DFT results

SnSi4Ge2C3 (Cm) by optB88-vdW => average volume per atom 16 Å³/atom
AuS (P63mc) by PBEsol => average volume per atom 22 Å³/atom
Ba3SrZr4O12 (Im-3m) by SevenNet-0+D3(BJ) (machine-learned potential) => average volume per atom 15 Å³/atom
NaHg2 (P6/mmm) by PET-OMAD-S (machine-learned potential) => average volume per atom 23 Å³/atom; vs lab value: volume = 23.58 Å³/atom (diffraction)
HfZrMn4 (P63mc) by PBEsol => average volume per atom 14 Å³/atom
Sn3Si5 (P1) by AM05 => average volume per atom 25 Å³/atom
Ge5C3 (Cm) by PBEsol => average volume per atom 14 Å³/atom
InGaPAs (R3m) by PET-OMat-S+D3(BJ) (machine-learned potential) => average volume per atom 24 Å³/atom
3C-SiC by vdW-DF-cx => average volume per atom 11 Å³/atom; vs lab value: volume = 10.35 Å³/atom (diffraction)
Mg10AlIn3 (Cm) by PBE => average volume per atom 23 Å³/atom
rutile VO2 by PET-OMAD-S (machine-learned potential) => average volume per atom 9 Å³/atom; vs lab value: volume = 9.77 Å³/atom (diffraction)
IrPdGe (P4/nmm) by PBEsol => average volume per atom 15 Å³/atom